DFT results

compound; space group; method; SOC-corrected r2SCAN band gap [eV]; experiment
BiNaGeS3; P21/m, No. 11; r2SCAN with spin–orbit coupling; 0.99; -
Ag4SBr2; P21/m, No. 11; r2SCAN with spin–orbit coupling; 0.99; -
YScS3; Pnma; r2SCAN with spin–orbit coupling; 2.13; -
Sn2InBiS5; Cmc21, No. 36; r2SCAN with spin–orbit coupling; 1.02; -
ZrIn2BaCl8; P2/m, No. 10; r2SCAN with spin–orbit coupling; 2.05; -
InSb2S4Cl; C2/m, No. 12; r2SCAN with spin–orbit coupling; 1.74; band gap 1.8 eV (UV-vis diffuse reflectance)
PbSr5Te6; C2/m, No. 12; r2SCAN with spin–orbit coupling; 2.15; -
C12H14Cl2; P21/c, No. 14; r2SCAN with spin–orbit coupling; 2.25; -
In2TeSe4; I4/m, No. 87; r2SCAN with spin–orbit coupling; 1.65; -
Sn5O6; P21/c; r2SCAN with spin–orbit coupling; 1.77; -
Sn2Sr6NF; Fm-3m, No. 225; r2SCAN with spin–orbit coupling; 0.08; -
SrHTe; R3m, No. 160; r2SCAN with spin–orbit coupling; 2.50; -
Sn2TeAt2; R-3m; r2SCAN with spin–orbit coupling; 0.37; -
Tl2PdBr2Cl2; Cmmm; r2SCAN with spin–orbit coupling; 0.75; -
K2RbH3; Immm, No. 71; r2SCAN with spin–orbit coupling; 3.63; -
Ga4As3P; P-43m, No. 215; r2SCAN with spin–orbit coupling; 1.19; Ga4As3P (alloy, F-43m): band gap 1.72 eV (film, photoluminescence)
IrKCl4; C2/c, No. 15; r2SCAN with spin–orbit coupling; 2.25; -
AgGaSnSe4; I-4; r2SCAN with spin–orbit coupling; 1.24; AgGaSnSe4 (tetragonal): band gap 1.7 eV
FrYTe2; R-3m; r2SCAN with spin–orbit coupling; 1.32; -
SnCaBa; P4/nmm, No. 129; r2SCAN with spin–orbit coupling; 0.34; -
Pt3Sr2O8; C2/m, No. 12; r2SCAN with spin–orbit coupling; 1.50; -
C24H12Br2O6; P-1, No. 2; r2SCAN with spin–orbit coupling; 3.70; -
Mg2Ba2Sb2O; P63/mmc, No. 194; r2SCAN with spin–orbit coupling; 1.02; -
HgCd3S4; P-43m; r2SCAN with spin–orbit coupling; 1.08; -
BaFrSbS4; P21/m, No. 11; r2SCAN with spin–orbit coupling; 2.44; -
phoenicochroite (basic lead chromate); -; r2SCAN with spin–orbit coupling; 1.95; Pb2CrO5 (C2/m): band gap 2.4 eV (film, spectral photoconductivity)
mercury sulfide; Fddd, No. 70; r2SCAN with spin–orbit coupling; 0.70; HgS (hexagonal, P3121): band gap 2.0 eV (300 K)
C12H15ClO3S; C2; r2SCAN with spin–orbit coupling; 3.69; -
Na2InAlF6; R3; r2SCAN with spin–orbit coupling; 3.98; -
OsNaCsO4; I-4, No. 82; r2SCAN with spin–orbit coupling; 1.40; -
Sn2Te3; P-1, No. 2; r2SCAN with spin–orbit coupling; 0.11; -
CdRbSb; P63/mmc, No. 194; r2SCAN with spin–orbit coupling; 0.31; -